Simulation summary

Compound  Symmetry  System  Method  Remark  Result  lab value
Os<sub>4</sub>Al<sub>7</sub>Ge  P4mm, #99  -  r²SCAN  -  bulk elastic modulus 204 GPa  -
orthorhombic indium(III) tungstate  -  -  r2SCAN, of the electrons alone, at long wavelengths  -  optical birefringence 0.023; refractive index n 1.673  -
rubidium germanium triiodide  Pna2<sub>1</sub>, #33  -  HSE06  -  calculated E<sub>g</sub> (direct) 1.96 eV  -
calcium indium oxide (210)  Fd-3m, #227  -  r²SCAN  may be polar  surface energy 1.47 J m⁻²  -
ZrTeSe<sub>2</sub>  P2<sub>1</sub>/m, #11  -  r2SCAN+rVV10  -  bulk elastic modulus 22 GPa  -
diiron trioxide  C2/m, #12  -  HSE06  -  calculated bandgap 3.16 eV  Fe2O3 (α): band gap 2.2 eV (300 K, indirect)
Pd3Se4  Fd-3m  (111) surface  r2SCAN+rVV10  -  surface energy 0.66 J m⁻²  -
RbInI2  Pnma  -  HSE06+D3  -  net magnetic moment μ 0.00 μ_B/atom  -
silicon(IV) oxide  P6/mcc, #192  -  HSE06  -  calculated E<sub>g</sub> (direct) 7.31 eV  SiO2 (P42/mnm): optical gap 8.75 eV (single crystal, 290 K, optical absorption threshold)
Hf<sub>2</sub>Nb<sub>3</sub>Cu<sub>2</sub>  I4/mmm, #139  -  r²SCAN  -  net magnetic moment μ 0.00 μ_B/atom  -
K2ZnGeS4  I-42m  -  HSE06  -  calculated E<sub>g</sub> (direct) 4.03 eV; density 3.00 g/cm3; decomposition energy (negative if stable) 40 meV per atom  -
stolzite (lead tungsten oxide)  -  -  r²SCAN  without LO-TO splitting  highest Γ-point phonon frequency 914 cm^-1  highest zone-centre phonon 905 cm⁻¹ (scheelite, single crystal, Raman, Ag mode)
KCaICl4  Imma  -  HSEsol  -  ΔE<sub>f</sub> -1.72 eV per atom  -
NbNOF<sub>6</sub> (321)  I2<sub>1</sub>3, #199  -  r2SCAN+rVV10  -  surface energy 0.22 J m⁻²  -
TiIr<sub>3</sub>O<sub>8</sub>  Immm, #71  -  r²SCAN  -  ΔE<sub>f</sub> -1.50 eV per atom  -
Cd<sub>3</sub>ZnS<sub>4</sub>  I-42m, #121  -  r²SCAN  -  G-modulus 21 GPa; modulus of elasticity in tension 56 GPa  -
Cs3AlBi2  P21/c  -  r2SCAN+rVV10  -  ΔE<sub>f</sub> -0.49 eV per atom  -
ZnGaAlSiN<sub>4</sub> (102)  I-4, #82  -  r²SCAN  -  surface energy 2.28 J m⁻²  -
Hg<sub>3</sub>S<sub>2</sub>O<sub>7</sub>  C2/c, #15  -  HSE06  -  calculated bandgap 3.03 eV  -
Ca<sub>2</sub>MoO<sub>5</sub> (001)  C2, #5  -  r²SCAN  -  surface energy 0.63 J m⁻²  -
LiSi<sub>2</sub>BN<sub>4</sub>  Pmn2<sub>1</sub>, #31  -  HSE06  -  calculated E<sub>g</sub> (direct) 6.04 eV  -
PbGe<sub>3</sub>O<sub>8</sub>  Cmmm, #65  -  HSE06  -  calculated E<sub>g</sub> (direct) 2.20 eV; calculated band gap with SOC 2.22 eV  -
ZrNbMoO6(AsO4)  P42  -  r2SCAN+rVV10  -  calculated E<sub>g</sub> (direct) 1.91 eV  -
hafnium tritelluride  P2<sub>1</sub>/m, #11  -  r2SCAN+rVV10  -  density 8.00 g/cm3; decomposition energy (negative if stable) 13 meV per atom; cohesive energy per atom 4.28 eV per atom; electronic DOS g(E<sub>F</sub>) 0.30 per eV per atom  -
Mg<sub>2</sub>HgTe<sub>3</sub>  P3<sub>1</sub>, #144  temperature: 300  derived from AMSET without the carriers' screening of phonons (r2SCAN's bands fitted to HSE06's, with spin-orbit coupling), and from the phonons' Boltzmann equation (r2SCAN)  -  ZT_max (p-type, T = 900 K, κ<sub>ph</sub> scaled from 300 K) 1.38  -
LaAgTe<sub>2</sub>  P2<sub>1</sub>/c, #14  -  HSE06  -  average volume per atom 30.3 A^3/atom  -
Re<sub>2</sub>RuB<sub>6</sub>  Cmcm, #63  -  r²SCAN  -  net magnetic moment μ 0.00 μ_B/atom  -
spinel ZnCo<sub>2</sub>S<sub>4</sub>  -  -  r²SCAN  -  G-modulus 63 GPa; modulus of elasticity in tension 160 GPa  -
SnTa2MoTeSe2S3  P-1  -  r²SCAN  without LO-TO splitting  highest Γ-point phonon frequency 379 cm^-1  -
La<sub>4</sub>Al<sub>3</sub>  I4/mmm, #139  -  r²SCAN  -  average volume per atom 29.4 A^3/atom  -
Ca<sub>4</sub>GaSe<sub>3</sub> (101)  Cmcm, #63  -  r²SCAN  -  workfunction 2.94 eV  -
Ca<sub>4</sub>Gd<sub>4</sub>Ti<sub>4</sub>Ta<sub>3</sub>NbO<sub>28</sub>  P2/m, #10  -  Meep, on r2SCAN with the gap of HSE06  -  WGP ER (λ = 193 nm) 39.4 dB; transmission of the wire grid at 193 nm 29 %  -